* Zr7Mg (space group Fm-3m): r²SCAN bulk modulus 84 GPa
* Fr2PoCl6 (space group Fm-3m): r²SCAN+rVV10 V/N 33 A^3/atom
* Ru3Zr2Sc (space group P4/mmm): r²SCAN calculated band-gap energy 0.0 eV
* CuNi8Sc3 (space group R3m): r²SCAN bulk modulus 162 GPa
* SnCoEr (space group Pnma): r²SCAN net non-4f magnetic moment 0.00 μB per formula unit
* SnHfS3 (space group P2_1/m): r²SCAN+rVV10 shifted to the HSE06 gap long-wavelength index of refraction 3.04, ε∞ 9.22, RI at 589 nm 3.60, Δn (long-wavelength limit) 0.615, optical anisotropy Δn (589 nm) 1.259, photon energy hν at the 1 per micron onset of direct absorption 1.53 eV
* Ru7Ca2O18 (space group P-1): r²SCAN bulk modulus 126 GPa
* C10H12Se4 (space group P2_1/c): r²SCAN+rVV10 energy separation between the two highest valence bands 0.00 eV
* ZnMg3Ba2 (space group R-3m): r²SCAN ε″ (interband, 0.5 eV) 75, ε″ (interband, 0.75 eV) 66, ε″ (interband, 1 eV) 37, ε″ (interband, 1.25 eV) 19, ε″ (interband, 1.5 eV) 17, ε″ (interband, 2 eV) 10
* LaEu2TaO6 (space group C2/m): r²SCAN electron band mass 0.75 m₀
* UFr2Te3O12 (space group R-3m): r²SCAN U-projected spin moment magnitude from a calculation with spin-orbit coupling 0.87 Bohr magnetons
* SiS (space group Cmc2_1): r²SCAN+rVV10 V/N 22 A^3/atom
* In3La2Ba (space group P4/mmm): r²SCAN electronic DOS at the Fermi energy 0.69 per eV per atom
* C8H7CoNO5 (space group P-1): r²SCAN+rVV10 V/N 9 A^3/atom [experiment: volume 9.56 Å³/atom (293 K, diffraction)]
* In2CuPSe2 (space group I-4m2): r²SCAN+rVV10 electron band mass 0.04 m₀
* Ru2MnV (space group Fm-3m): r²SCAN V 3d PDOS at EF (states/eV/V atom) 0.47, Mn 3d PDOS at EF (states/eV/Mn atom) 0.36, Ru 4d PDOS at EF (states/eV/Ru atom) 0.71
* IrGaSr2O6 (space group P2_1/c): r²SCAN E_form -2.1 eV/atom
* Ag10YSr (space group Pmmm): r²SCAN optical dielectric constant (real part, 633 nm) -13, imaginary part of the dielectric function at 633 nm 7.0
* EuICl (space group Pnma): r²SCAN+rVV10 effective mass of electrons along the crystallographic b axis 0.46 m₀, a-axis electron effective mass 0.51 m₀, effective electron mass in the c direction 0.58 m₀
* Ni3La2Si (space group P6_3/mmc): r²SCAN Bader volume averaged over La sites 19.9 Å3, Bader volume averaged over Ni sites 15.3 Å3, Bader volume averaged over Si sites 16.8 Å3
* Pd7LaO12 (space group Im-3): r²SCAN mean atoms-in-molecules (AIM) charge on La 2.20 e, mean atoms-in-molecules (AIM) charge on Pd 1.26 e, mean atoms-in-molecules (AIM) charge on O -0.92 e
* Sn2LiF5 (space group Cc): r²SCAN shortest Li–F bond length 1.96 Å, shortest Sn–F bond length 2.06 Å
* Al3Pd7 (space group C2/m): r²SCAN elastic stiffness C46 -5.5 GPa
* BaPdAuGa2 (space group P4/nmm): r²SCAN reflectivity for light of wavelength 450 nm 59 %, reflectivity for light of wavelength 550 nm 67 %, reflectivity for light of wavelength 633 nm 72 %, reflectivity for light of wavelength 650 nm 71 %